DFT results

Zr2Pt3In2 in R-3m by SevenNet-l3i5 (machine-learned potential) → softest optical mode frequency at q = 0 (negative if unstable) 32.78 cm-1
ScTaAu8 in P4/m by r2SCAN meta-GGA → theoretical density 17.14 g cm⁻³, average nearest-neighbor distance 2.849 Å, a 6.553 Å, lattice parameter c 4.065 Å, mean bond length at the Ta site for 12-fold coordination 2.882 Å, mean bond length at the Sc site for 12-fold coordination 2.912 Å
HfB in Cmcm by DFT (PBEsol) → shear sound speed (polycrystalline) 3.672 km s⁻¹, θD^el 516.8 K
lanthanum sesquisulfide in C2/m by r2SCAN meta-GGA → bulk modulus 41 GPa
NbMo2Al in Ama2 by WC (remark: doubtful: it includes the strain energy of another functional's geometry) → ΔHf -0.24 eV atom⁻¹
RbSc2Cl7 in Cmmm by r2SCAN meta-GGA → V/N 26.4 Å³ per atom
AgAlSiTe4 in I-4 by r2SCAN meta-GGA → c13 26.46 GPa, c33 48.49 GPa, c44 26.00 GPa, Poisson's ratio (Hill) 0.257, polycrystalline longitudinal sound velocity 3.305 km s⁻¹, shear sound speed (polycrystalline) 1.890 km s⁻¹
Zr2MgIn in Cmmm by HSEsol+SOC → electronic density of states near the Fermi level (within about 0.2 eV) 0.566 states/eV per atom, avg. Fermi velocity vF 4.313 10⁵ m/s
Ag3AlB8 in P6/mmm by DFT-LDA → V/N 9.5 Å³ per atom
TiNb3B4 in Pmm2 by DFT (PBEsol) → θD^el 802.2 K
Ga3AlAs2Sb2 in Pmm2, +0.8% biaxial strain in the (100) plane by HSE06 hybrid DFT → calculated direct band gap 0.694 eV, elastic strain energy 1.396 meV per atom, mean biaxial stress (tension positive) 1.069 GPa
Ta4V3 in P6/mmm by SevenNet-l3i5 (machine-learned potential) → V/N 16.5 Å³ per atom
BaCa3S4 in P4/mmm, at a pressure of 2 GPa by r2SCAN0 → calculated E_gap 4.00 eV
C2S in C2/c by rigid-ion Morse (force field) → energy difference ΔE with respect to the Pnma phase 21.24 meV per atom
Cd2Hg2ZnSe5 in R3m by PET-OMat-S (machine-learned potential) → softest optical mode frequency at q = 0 (negative if unstable) 20.07 cm-1
VTiCN in R3m by DFT-LDA → electronic density of states near the Fermi level (within about 0.2 eV) 0.425 states/eV per atom, avg. Fermi velocity vF 4.232 10⁵ m/s
Ga2GeSe in I-42d, at a pressure of 4 GPa by DFT (PBEsol) → softest optical mode frequency at q = 0 (negative if unstable) 53.94 cm-1
Mg2AlNbO6 in Fm-3m by HLE17 → conduction-band effective mass 0.39 m_e
CuAl2BiSe2 in I-4m2 by r2SCAN meta-GGA → V/N 24.8 Å³ per atom
wurtzite GaN in P63mc, -1.2% uniaxial strain along [11-20] by Tersoff (force field) → V/N 11.3 Å³ per atom [measured: unstrained GaN (P63mc): volume = 11.52 Å³/atom (diffraction)]
Co4N in Pm-3m, +2.4% biaxial strain in the (001) plane by DFT-LDA → net spin moment 1.21 Bohr magnetons per atom
SrTiPt2Al in I-4m2 by r2SCAN meta-GGA → V/N 20.2 Å³ per atom
Y3AgO6 in P2/m, in the unit cell of La3AgO6 by r2SCAN meta-GGA (remark: doubtful) → average high-frequency dielectric constant 5.035, directionally averaged long-wavelength refractive index 2.244
barium metavanadate in Pbam by DFT (PBEsol) → V/N 12.8 Å³ per atom